Calculated properties

1. tetragonal Ti4RuZn (P4/mmm, #123): MACE-MPA-0 (machine-learned potential) bulk modulus B 139 GPa
2. tetragonal Hf8In (I4/mmm, #139), same cell size and shape as Ti8In: mBEEF electronic DOS in a window of about ±0.2 eV centered on the Fermi energy 0.801 states/eV per atom
3. NbNi2 (Fd-3m): PET-OMat-S (machine-learned potential) G_Hill 85.50 GPa, Young's modulus (Voigt–Reuss–Hill average) 224.2 GPa, second-order elastic constant C11 298.0 GPa, second-order elastic constant C12 147.8 GPa, second-order elastic constant C44 93.25 GPa, ν (Hill average) 0.311
4. cubic NpCo2 (Fd-3m, #227), +2.25% isotropic strain within the (001) plane: DFT (LDA) average volume per atom 13 Å^3/atom [observed: unstrained NpCo2 (Fd-3m): volume = 14.56 Å³/atom (diffraction)]